Computed values

- YSc₄GaN₆ [P2/m, No. 10]: DFT (PBE) (remark: doubtful: it includes the strain energy of another functional's geometry) formation energy -1.49 eV per atom
- silver perrhenate [I4₁/a, No. 88]: rSCAN (remark: doubtful: it includes the strain energy of another functional's geometry) formation energy -1.35 eV per atom [lab value: formation enthalpy = -735.8 kJ/mol (evaluated thermochemical data)]
- InGaS₃ [R3c, No. 161]: SevenNet-l3i5+D3(BJ) (machine-learned potential) formation energy -0.63 eV per atom
- Ag3Cr3SeS2Te3 [Cm]: DFT (PBEsol) (remark: doubtful: it includes the strain energy of another functional's geometry) formation energy -0.20 eV per atom